Simulation summary

At the DFT (PBEsol) level, W3Co2Cu3 (P-62m) (with the lattice vectors of Ti3Co2Cu3) (remark: doubtful: the average over energy may be far from the value at the Fermi level itself, and can even change the other way) shows an electronic density of states near the Fermi level (within about 0.2 eV) of 0.841 states/eV per atom.
At the r2SCAN meta-GGA level, Ni2GeSi (P4/nmm) shows an electronic density of states near the Fermi level (within about 0.2 eV) of 0.283 states/eV per atom.
According to DFT-LDA, Y3Ni2Ag3 (P-62m) (under biaxial strain of +1% in the (0001) plane) (remark: doubtful: the average over energy may be far from the value at the Fermi level itself, and can even change the other way) has an electronic density of states near the Fermi level (within about 0.2 eV) of 0.730 states/eV per atom.
According to HSE06 hybrid DFT, LaRh2Ga2 (P4/nmm) has an electronic density of states near the Fermi level (within about 0.2 eV) of 0.404 states/eV per atom.
At the DFT (PBEsol) level, Y4SnGeSe2 (P2/m) (with the lattice vectors of Sc4SnGeSe2) shows an electronic density of states near the Fermi level (within about 0.2 eV) of 0.285 states/eV per atom.
According to v2-sregTM, C15 HfFe2 has an electronic density of states near the Fermi level (within about 0.2 eV) of 0.594 states/eV per atom, a near-EF spin polarization of 2.22 % and a highest spin magnetic moment among all atomic sites of 2.028 μ_B.
According to DFT (PBEsol), CrPd3 (I4/mmm) (-1.6% biaxial strain in the (001) plane) has an electronic density of states near the Fermi level (within about 0.2 eV) of 1.272 states/eV per atom, a near-EF spin polarization of 56.06 %, a highest spin magnetic moment among all atomic sites of 2.601 μ_B, a magnetocrystalline anisotropy energy (positive for an easy axis) of -0.028 meV atom⁻¹, an E_MCA/V (easy axis positive) of -0.326 MJ/m³ and a local orbital moment on the most magnetic species of 0.029 μ_B.
According to BEEF-vdW, VCd3 (Pm-3m) (uniaxial ε_[110] = -1.5%, ε⊥ = 0) (remark: not the ground state) has an electronic density of states near the Fermi level (within about 0.2 eV) of 0.810 states/eV per atom, a ⟨vF⟩ of 4.039 10⁵ m/s, a near-EF spin polarization of 27.86 %, a highest spin magnetic moment among all atomic sites of 2.631 μ_B, a strain energy Es of 1.480 meV atom⁻¹ and a stress along the uniaxial loading direction (positive for tension) of -1.545 GPa.
At the r2SCAN meta-GGA level, SrCu (R-3m) (under biaxial strain of +1.5% in the (0001) plane) shows an electronic density of states near the Fermi level (within about 0.2 eV) of 0.544 states/eV per atom, a ⟨vF⟩ of 5.219 10⁵ m/s, a strain energy Es of 2.950 meV atom⁻¹ and a mean in-plane stress σ∥ (positive = tensile) of 1.007 GPa.
According to HSE06 hybrid DFT, Nb5W2 (R-3m) has an electronic density of states near the Fermi level (within about 0.2 eV) of 0.821 states/eV per atom.
According to r²SCAN+rVV10, RuPtAl (Cmcm) has an electronic density of states near the Fermi level (within about 0.2 eV) of 0.807 states/eV per atom.
According to r2SCAN meta-GGA, TaRuNi4 (F-43m) has an electronic density of states near the Fermi level (within about 0.2 eV) of 0.945 states/eV per atom, a near-EF spin polarization of -26.02 %, a GH of 129.3 GPa, a Young's modulus (Voigt–Reuss–Hill average) of 331.5 GPa, a C11 of 417.3 GPa and a C12 of 171.1 GPa.
According to r2SCAN meta-GGA, La2TiZnAs2O2 (P-4m2) (uniaxial ε_[100] = +1.5%, ε⊥ = 0) has an electronic density of states near the Fermi level (within about 0.2 eV) of 0.495 states/eV per atom, a strain energy Es of 2.177 meV atom⁻¹ and a stress along the uniaxial loading direction (positive for tension) of 2.327 GPa.
According to LDA (VWN), TaCo (Immm) has an electronic density of states near the Fermi level (within about 0.2 eV) of 0.874 states/eV per atom.
At the DFT-LDA level, Cu2Sb-type MnAlGe (P4/nmm) (-0.5% uniaxial strain along [100]) shows an electronic density of states near the Fermi level (within about 0.2 eV) of 0.606 states/eV per atom, a near-EF spin polarization of -20.53 % and a highest spin magnetic moment among all atomic sites of 2.122 μ_B. In experiments on unstrained MnAlGe (P4/nmm), the ordered moment is 1.4 μB (powder, for Mn, neutron diffraction).
According to r2SCAN meta-GGA, Lu3Sc3Al2N (Fmm2) has an electronic density of states near the Fermi level (within about 0.2 eV) of 0.856 states/eV per atom.
According to OFR2, Nb2In (I4/mmm) has an electronic density of states near the Fermi level (within about 0.2 eV) of 0.817 states/eV per atom and a ⟨vF⟩ of 3.430 10⁵ m/s.
According to HSE06 hybrid DFT, PbTiH4 (R-3m) has an electronic density of states near the Fermi level (within about 0.2 eV) of 0.215 states/eV per atom.
According to LAK, Mg5Ag3 (Cmmm) has an electronic density of states near the Fermi level (within about 0.2 eV) of 0.260 states/eV per atom.
According to DFT (PBEsol), Sn4Ge3Si3 (Imm2) (under biaxial strain of -1.5% in the (001) plane) has an electronic density of states near the Fermi level (within about 0.2 eV) of 0.079 states/eV per atom, a strain energy Es of 3.997 meV atom⁻¹ and a mean in-plane stress σ∥ (positive = tensile) of -1.576 GPa.
At the r2SCAN meta-GGA level, Rb2N2F (C2/m) (shear strain of +3.6% between the [001] and [010] directions) shows an electronic density of states near the Fermi level (within about 0.2 eV) of 0.484 states/eV per atom, a strain energy Es of 1.150 meV atom⁻¹ and a shear stress of 0.471 GPa.
According to r2SCAN meta-GGA, Hf4Co2Cu (R-3m) (uniaxial strain ∥ [0001]: +1.2%) has an electronic density of states near the Fermi level (within about 0.2 eV) of 0.881 states/eV per atom, a strain energy Es of 0.765 meV atom⁻¹ and a stress along the uniaxial loading direction (positive for tension) of 1.155 GPa.
According to rev-vdW-DF2, MoTiSe3Te (Cm) (with the lattice vectors of HfTiSe3Te) has an electronic density of states near the Fermi level (within about 0.2 eV) of 0.858 states/eV per atom.
According to r2SCAN meta-GGA, CaVCrB6 (Imm2) (+1.6% biaxial strain in the (001) plane) has an electronic density of states near the Fermi level (within about 0.2 eV) of 0.394 states/eV per atom, a strain energy Es of 6.478 meV atom⁻¹ and a mean in-plane stress σ∥ (positive = tensile) of 6.687 GPa.